First-principles data

hybrid DFT (HSE06) run on half-Heusler NbIrGe finished: calculated width of the largest electronic gap close to EF = 1.302 eV, calculated energy gap between occupied and unoccupied states = 1.302 eV
HSE06+D3(BJ) run on VIn7Se8 in P-6m2, close pair (remark: doubtful) finished: calculated width of the largest electronic gap close to EF = 0.929 eV
DSH run on K3B6O10Cl in R3m, neutral B vacancy (3-fold site), 60-atom cell (remark: doubtful) finished: calculated width of the largest electronic gap close to EF = 7.056 eV
hybrid DFT (HSE06) run on CuBS2 in I-42d, Pt substituting for Cu, 1 in 8 finished: calculated width of the largest electronic gap close to EF = 0.994 eV, calculated energy gap between occupied and unoccupied states = 0.957 eV, net μ_spin per cell = 1 μB, largest atomic spin magnetic moment = 0.488 μB [lab value: undoped CuBS2 (I-42d): band gap = 3.61 eV (powder, UV-Vis diffuse reflectance)]
hybrid DFT (HSE06) run on hexagonal Mg₃BN₃, zinc atom occupying a magnesium lattice site (4-fold site), 4.17% Zn-doped finished: calculated width of the largest electronic gap close to EF = 2.541 eV, calculated energy gap between occupied and unoccupied states = 2.541 eV
DFT (r2SCAN) run on tetragonal Ba₃SiO₅ in I4/mcm, tungsten atom occupying a silicon lattice site, 1 out of 4 finished: calculated width of the largest electronic gap close to EF = 1.592 eV, calculated energy gap between occupied and unoccupied states = 1.592 eV
r²SCAN+D3(BJ)-ATM run on hexagonal GaAl₂As₃ in P6₃mc, germanium atom occupying an arsenic lattice site (next to 4 Al), 1 out of 24 (remark: doubtful: the moment doesn't fit the electron count, so bands are partly filled on this k-mesh) finished: calculated width of the largest electronic gap close to EF = 1.156 eV, calculated energy gap between occupied and unoccupied states = 0.000 eV
hybrid DFT (HSE06) run on SC16 GaAs in Pa3̄, bromine atom occupying an arsenic lattice site, 1 out of 16 finished: calculated width of the largest electronic gap close to EF = 0.474 eV, calculated energy gap between occupied and unoccupied states = 0.474 eV [lab value: undoped GaAs (sphalerite, F-43m): band gap = 1.43 eV (at Γ)]
hybrid DFT (HSE06) run on A-type Y2O3 in P-3m1, Ag substituting for Y, 1 in 12 finished: calculated width of the largest electronic gap close to EF = 3.890 eV, calculated energy gap between occupied and unoccupied states = 1.663 eV, net μ_spin per cell = 2 μB, largest atomic spin magnetic moment = 0.601 μB [lab value: undoped Y2O3 (Ia-3): band gap = 5.5 eV]
HSE12 run on tetragonal ordered Si₀.₅Sn₀.₅ in I4̄, lead atom occupying a silicon lattice site (next to 4 Si), 1 out of 15 finished: calculated width of the largest electronic gap close to EF = 1.098 eV, calculated energy gap between occupied and unoccupied states = 1.098 eV
hybrid DFT (HSE06) run on monoclinic In₄Al₄P₃As₅ in Cm finished: calculated width of the largest electronic gap close to EF = 1.687 eV, calculated energy gap between occupied and unoccupied states = 1.687 eV
TASK run on monoclinic Mg₂CdSe₂Te in Cm finished: calculated width of the largest electronic gap close to EF = 3.710 eV, calculated energy gap between occupied and unoccupied states = 3.710 eV